Calculated properties

Within HSE06@PBE, Ga2AlSbAs2 (C2) is found to have a calculated band gap Eg of 1.22 eV. Within HSE06@PBE, a Ga4P2AsSb(010) slab (Cm) (4.0 Å film) is found to have an ionisation energy of 5.62 eV. a SnSiO4(010) slab (Cmmm) (9.7 Å film) was studied in rev-vdW-DF2, where its calculated band gap Eg equals 1.40 eV. The neutral Ge self-interstitial in SnSi4C3Ge2 (Cm) (30-atom cell) was studied in rSCAN, where its DOS within ~0.4 eV of EF equals 0.168 states/eV per atom. Cd2SeTe (P3m1) was studied in HSE06@PBE, where its calculated band gap Eg equals 0.94 eV. an Ag3Sb(100) slab (Pmmn) (9.6 Å film) was studied in PBE, where its DOS within ~0.2 eV of EF equals 0.211 states/eV per atom. PtPdNi2Si2 (P3m1) was studied in MACE-MPA-0 (machine-learned potential), where its bulk modulus B equals 139 GPa. a zirconium titanate(100) slab (I-4m2) (3.9 Å film) was studied in PBE, where its conduction band minimum below the vacuum level equals 3.65 eV. Cl on the Se site in Ga4SeS3 (P3m1) (1 in 4) was studied in revPBE+D3(BJ) (remark: doubtful: it includes the strain energy of another functional's geometry), where its ΔE_sub equals 0.53 eV. Within PBE, a neutral Ta monovacancy (site 1 of 2) in MgHfTa2O8 (C2) (24-atom cell) is found to have an average outward displacement of the defect's nearest neighbors of 0.374 angstrom and a displacement d_max of the most displaced host atom of 0.457 angstrom. A neutral V-on-Ge antisite in VGe3 (Pm-3n) (32-atom cell) was studied in PBEsol (remark: doubtful), where its average outward displacement of the defect's nearest neighbors equals -0.067 angstrom and its displacement d_max of the most displaced host atom equals 0.200 angstrom. A two-dimensional structure of Bi2Sb2Se3Te3 (C2/m) (1 layer) was studied in PBE+D4 (remark: doubtful: it includes the strain energy of another functional's geometry), where its ΔEf equals -0.17 eV/atom. Hg on the B site in Mg3B2O6 (Pnnm) (12.5% Hg) was studied in PBE+D3(BJ), where its net spin magnetisation per cell equals 1 Bohr magnetons and its largest single-site spin moment (m_max) equals 0.462 Bohr magnetons. Within PBE, a neutral Nb monovacancy in Li2TaNbO6 (R3) (40-atom cell) is found to have a net spin magnetisation per cell of 5 Bohr magnetons and a largest single-site spin moment (m_max) of 0.917 Bohr magnetons. a ZrGa2(010) slab (Cmmm) (19.5 Å film) was studied in LDA, where its calculated band gap Eg equals 0.00 eV. Experiment gives CdO (Fm-3m) a volume of 12.94 Å³/atom (diffraction). cadmium oxide (Fm-3m) was studied in PBEsol, where its cell volume per atom equals 13.0 Å³/atom. Within PBEsol, Sn on the Ga site in GaAlAs2 (Pmn21) (1 in 8) (remark: doubtful: it includes the strain energy of another functional's geometry) is found to have a ΔE_sub of 1.44 eV. Within PBE, a BaAl4(100) slab (I4/mmm) (6.8 Å film) is found to have a DOS within ~0.2 eV of EF of 0.637 states/eV per atom. Within r2SCAN, Zr on the Ta site in TiTaSi2 (R-3m) (14.3% Zr) is found to have a length of lattice vector a of 3.612 angstrom, a unit-cell edge length c of 17.87 angstrom, a mean dopant–neighbour distance over the 6 closest atoms of 2.651 angstrom and a change in average atomic volume of 1.008 %. Within HSE06@PBE, the (001) surface of rock-salt SrO (Fm-3m) (13.0 Å film) is found to have an ionisation energy of 4.85 eV. Co4Ni3Cu5 (Pmm2) was studied in PBE, where its cell volume per atom equals 11.3 Å³/atom. Experiment gives Li3VO4 (Pmn21) an optical gap of 3.87 eV (single crystal, UV-visible transmission edge). Within PBE, βII-lithium orthovanadate is found to have a calculated largest gap near EF of 4.006 eV and a calculated energy separation between the highest filled and lowest empty states of 4.006 eV. Within r2SCAN, a (110)-cut slab of CoFe (about 12 Å thick, with Mn for the outermost Fe) is found to have a density of states at the Fermi energy of 0.295 states/eV per atom, a spin polarization near the Fermi level of 9.22 % and a largest single-site spin moment (m_max) of 3.708 Bohr magnetons. a Pb2SSe(110) slab (P4/mmm) (6.0 Å film) was studied in PBE, where its conduction band minimum below the vacuum level equals 3.00 eV.